compound; space group; case; method; remark; result; measured
CoPdNi₂Si₈; Cm; (001) in-plane biaxial strain of -1.6%; r²SCAN; -; "longest distance from Pd to its first shell of neighbours 2.466 Å; strain normal to the (001) plane 1.902 %"; -
SnS; P63/mmc; -; r²SCAN; -; "density of states within about 0.2 eV of the Fermi level 0.156 states/eV per atom; mean Fermi velocity 5.836 10⁵ m/s"; -
HgClI; P-4m2; +3% shear strain between [100] and [001]; PBEsol+D3; -; theoretical smallest direct gap 0.692 eV; -
PdSeS; Pca21; +3% uniaxial strain along [010], other dimensions held; GGA-PBE; -; theoretical band gap 0.00 eV; unstrained PdSeS (alloy, Pbca): band gap 0.65 eV
Ag; P6/mmm; -; GGA-PBEsol; -; "density of states within about 0.2 eV of the Fermi level 0.263 states/eV per atom; mean Fermi velocity 12.94 10⁵ m/s"; -
In; I4̄3d; -; optB88-vdW; -; density of states within about 0.2 eV of the Fermi level 0.589 states/eV per atom; -
BiSb₃Te₆; -; ultrathin sheet, both in-plane lattice constants changed by +3%; LDA; -; electron affinity 5.12 eV; -
SnGeO₄; P2₁/c; -; HSE06@PBE; -; theoretical smallest direct gap 2.570 eV; -
Mo₄S₅Se₃; P3m1; (0001) in-plane biaxial strain of +2.4%; optB88-vdW; -; theoretical band gap 0.17 eV; -
CrNbO₄; I4̄m2; (001) in-plane biaxial strain of +3%; PET-OMat-S (machine-learned potential); -; volume 13.0 Å³ per atom; -
Sr₂SnTiO₆; P4/mmm; -; r²SCAN; -; "density 5.714 g/cm³; mean distance to the nearest neighbour 2.138 Å; lattice constant a 5.638 Å; lattice constant c 4.002 Å; mean distance from the Sn site to its 6 nearest neighbours 2.027 Å"; -
MgSiO₃; C2/m; -; GGA-PBE; without LO-TO splitting; highest zone-center phonon 1006 cm⁻¹; MgSiO3 (R-3): highest zone-centre phonon 802 cm⁻¹ (powder, 293 K, Raman spectroscopy)
Pd4In5Ga3; P-43m; -; AM05; doubtful: it includes the strain energy of another functional's geometry; formation energy -0.39 eV per atom; -
TiNbN2; P4/mmm; -1.6% uniaxial strain along [001]; GGA-PBEsol; -; "lattice constant a 3.054 Å; lattice constant c 4.222 Å; density 7.120 g/cm³; mean distance to the nearest neighbour 2.111 Å; shortest distance from Ti to its first shell of neighbours 2.111 Å; longest distance from Ti to its first shell of neighbours 2.159 Å"; -
Ga₄SeS₃; -; ultrathin sheet, uniaxial strain of +0.8% in the sheet plane, transverse to the shortest primitive vector; GGA-PBEsol; doubtful; ionization energy 6.14 eV; -
B2 MnAu; -; (111) biaxial strain, ε∥ = +3%, ε⊥ = 0; AM05; -; "density of states within about 0.4 eV of the Fermi level 0.587 states/eV per atom; largest spin moment on one atom 4.002 μB"; unstrained MnAu (phase not stated): ordered moment 4.6 μB (for Mn, neutron diffraction)
Cr₃Si; Fm3̄m; (110) biaxial strain, ε∥ = +3%, ε⊥ = 0; MACE-MPA-0 (machine-learned potential); -; "energy relative to the unstrained cell 25.54 meV/atom; mean in-plane stress, positive in tension 10.85 GPa"; -
monoclinic AlNbO4; C2/m; -1.5% biaxial strain in the (001) plane; GGA-PBE; -; "lattice constant a 12.07 Å; lattice constant b 3.736 Å; lattice constant c 6.595 Å; density 4.308 g/cm³; mean distance to the nearest neighbour 1.855 Å; shortest distance from Al to its first shell of neighbours 1.837 Å"; AlNbO4 (C2/m): a = 12.156, b = 3.735, c = 6.489 Å (X-ray powder diffraction, on the paper's own axes)
SiC; P6₃/mmc; -2% uniaxial deformation along [112̄0]; non-SCC DFTB (tight binding); without LO-TO splitting; highest zone-center phonon 945 cm⁻¹; unstrained SiC (3-layer polytype, F-43m): highest zone-centre phonon 795 cm⁻¹ (Raman)
ferroelectric LiTaO₃; -; (0001) in-plane biaxial strain of +2.4%; GGA-PBE; doubtful; hole mass (harmonic mean over directions) 2.344 m_e; -
BiSe; Fm-3m; -; MACE-MPA-0 (machine-learned potential); doubtful: it includes the strain energy of another functional's geometry; formation energy -0.17 eV per atom; BiSe (P-3m1): formation enthalpy -44 kJ/mol (298.15 K, solution calorimetry)
Y₂MnO₄; Cmce; -; PBE+U; -; largest spin moment on one atom 4.540 μB; -
TaBi2SbO10; P4mm; at 3 GPa; GGA-PBEsol; -; change in volume -4.639 %; -
InAlPAs; P3m1; -; GFN1-xTB (tight binding); without LO-TO splitting; highest zone-center phonon 385 cm⁻¹; -
Ta₂NbVO₁₀; Pm; -; MACE-MPA-0 (machine-learned potential); -; volume 12.3 Å³ per atom; -
beta-quartz GeO₂; P6₂22; at a pressure of 6 GPa; GGA-PBE; -; volume 15.7 Å³ per atom; GeO2 (P42/mnm) at ambient pressure: volume 9.26 Å³/atom (diffraction)
GaBNP; P3m1; -; GGA-PBEsol; -; bulk modulus 167 GPa; -
BaSrTi₂O₆; P4/mmm; ordered, space group P4/mmm, 33% unlike pairs; GLLB-SC; -; theoretical band gap 3.85 eV; Ba0.5Sr0.5TiO3 (alloy, Pm-3m): optical gap 3.05 eV (film, spin-coated at 5500 rpm on Si(100), annealed 850 C, reflectance Tauc plot)
Ag₂TlVO₄; Pmn2₁; -; PBE+U; -; largest spin moment on one atom 0.000 μB; -
ZrPd₄AuZn₂; R3̄m; -; GGA-PBE; -; "lattice constant a 4.508 Å; lattice constant c 22.10 Å; density 10.82 g/cm³; mean distance to the nearest neighbour 2.717 Å"; -
wurtzite AlP; P63mc; on the lattice of GaP; AM05; -; electron effective mass 0.32 electron masses; -
LiLu2Pt; Fm-3m; -; GGA-PBEsol; -; volume 19.6 Å³ per atom; -